With DFT-r2SCAN, we obtain for bismuth oxide fluoride (space group No. 198) a bulk elastic modulus of 41 GPa.

Calculations on BaCaB4C4 (space group P4/mbm) with DFT-HSE06 yield a calculated E_g of 0.00 eV.

Calculations on Hf2Mn4AuGa2C3 (space group Cmcm) with DFT-r2SCAN yield a maximum on-site magnetic moment of 2.57 Bohr magnetons, a volume magnetization μ_0M of 0.00 T, a magnitude of the spin polarisation P at the Fermi energy of 0.00 % and a lowest energy among non-FM spin configurations, referenced to FM of -28 meV per magnetic atom.

Calculations on SrY2F8 (space group C2/m) with DFT-HSE06 yield a calculated direct band gap of 9.50 eV.

With DFT-r2SCAN, we obtain for BaGe2P2 (space group P42mc) a net magnetization of 0.00 μB/atom.

With DFT-r2SCAN, we obtain for the Sc-Re compound Sc2Re (space group No. 63) a mass density of 7.70 g/cm³, an E_compound − E_competing phases of 250 meV/atom, a cohesive energy per atom of 5.14 eV per atom and a DOS(E_F) of 0.98 per eV per atom.

With DFT-r2SCAN, we obtain for the (111) surface plane of strontium triarsenide (space group No. 12) a work function of 4.50 eV.

With r²SCAN+U+rVV10, we obtain for CrF4 (space group C2/c) a volume of 11.7 Å³/atom. When it is measured, the volume is 12.42 Å³/atom (diffraction).